DFT results

RbSiTe2 in Fmm2; hybrid DFT (HSE06); calculated least direct gap: 2.40 eV; calculated band gap with spin-orbit coupling: 2.19 eV
KCoO2 in R-3m, (11-23) surface, no spin; r²SCAN+U+rVV10; surface energy: 1.2 J/m²
Na4Pb2Si3O12 in R-3c, rhombohedral; DFT (r2SCAN); volume: 13 Å³ per atom
Fe2TiO4 in C2/m; r²SCAN+U; calculated least direct gap: 2.08 eV [observed: Fe2TiO4 (Fd-3m): band gap = 2.12 eV]
CaNi2Rh3 in P6/mmm, neutral Ca vacancy, Ca-rich; DFT (r2SCAN); formation energy: 5.0 eV
Ti-Pd-Zn compound TiPd2Zn in Fm-3m, cubic; DFT (r2SCAN); mean energy of a set of vacancies: 1.17 eV
GdGe39AsSe32S7 in P1, triclinic; DFT (r2SCAN); density: 4.89 g/cm³; energy above competing phases: 96 meV/atom; cohesive energy: 3.46 eV/atom
potassium dysprosium oxide (KDyO2) in R-3m, rhombohedral; hybrid DFT (HSE06) (remark: 4f levels left out); calculated least direct gap: 5.60 eV; calculated band gap with spin-orbit coupling: 5.48 eV
tantalum iridium aluminum antimonide (Ta3Ir4Al2Sb3) in P4/mmm, tetragonal; r²SCAN+rVV10; shear modulus: 50 GPa; Young's modulus: 139 GPa
Ag2Cd2P3S9(001) in C2, monoclinic; DFT (r2SCAN); ionization potential: 6.4 eV
wollastonite (monocalcium silicate) in P-1, triclinic; hybrid DFT (HSE06); formation energy: -3.1 eV per atom [observed: formation enthalpy = -1635 kJ/mol (triclinic)]
Y-Hf compound YHf2 in P6/mmm, hexagonal, (11-20) surface; DFT (r2SCAN); work function: 3.9 eV
Ag2HgSnSe2S2(001) in C2, monoclinic; r²SCAN+rVV10; surface energy: 0.4 J/m²
Rb4InHf2ZrSbO12 in P3m1, trigonal; DFT (r2SCAN); formation energy: -2.6 eV per atom
Hf-Pt-In compound Hf3Pt12In in P4/mmm, tetragonal; DFT (r2SCAN); volume: 16 Å³ per atom
La-Fe-Pt compound LaFe3Pt2 in P6/mmm, hexagonal; DFT (r2SCAN); bulk modulus: 132 GPa
ordered Hf0.5Ti0.5Rh(101) in I4/mmm, tetragonal; DFT (r2SCAN); work function: 3.6 eV
LaYB2O6 in P-1, triclinic; DFT (r2SCAN); formation energy: -3.3 eV per atom
cobalt nickel germanide (Co2NiGe3) in Cmmm, orthorhombic; DFT (r2SCAN); density: 8.03 g/cm³; energy above competing phases: 54 meV/atom; cohesive energy: 4.38 eV/atom; states at Fermi level: 0.41 per eV per atom
Ti2V2Mn3Co in R-3m, (11-20) surface; DFT (r2SCAN); surface energy: 2.1 J/m²
Pd5Au2Hg2Sb in Cmmm; DFT (r2SCAN); volume: 17 Å³ per atom
Zr-Nb-Ni compound ZrNbNi6 in P-6m2, hexagonal, (10-10) surface, no spin; DFT (r2SCAN); surface energy: 2.3 J/m²
Ba6SbO4(AsO4)3 in R3m, rhombohedral, neutral O monovacancy (V_O); DFT (r2SCAN); change of the net moment by a vacancy: 0.00 μB
h-MgO in P63/mmc; hybrid DFT (HSE06); volume: 11 Å³ per atom [observed: MgO (Fm-3m): volume = 9.34 Å³/atom (diffraction)]
Al5O3N3 in Pmm2, (100) surface; DFT (r2SCAN); surface energy: 2.3 J/m²
manganese vanadium oxide (MnVO4) in I4_1md, tetragonal; r²SCAN+U; formation energy: -2.2 eV per atom
KHf4Si6Te2 in Cmmm, orthorhombic; r²SCAN+rVV10; bulk modulus: 85 GPa
CuSc6Hf2N9 in R-3m, (0001) surface; DFT (r2SCAN); surface energy: 1.4 J/m²
zinc metagermanate (ZnGeO3) in C2/m, monoclinic; DFT (PBEsol); calculated band gap: 1.4 eV
titanium niobium sulfide (TiNb3S6) in P6_3/mcm, hexagonal; r²SCAN+rVV10; density: 4.81 g/cm³; energy above competing phases: -31 meV/atom; cohesive energy: 5.85 eV/atom; states at Fermi level: 0.07 per eV per atom
Bi3O2S2I in I4mm, (100) surface; r²SCAN+D4; surface energy: 0.6 J/m²
Hf4CdB6Bi in P3m1, trigonal; DFT (PBEsol); net magnetic moment: 0.0 μB per atom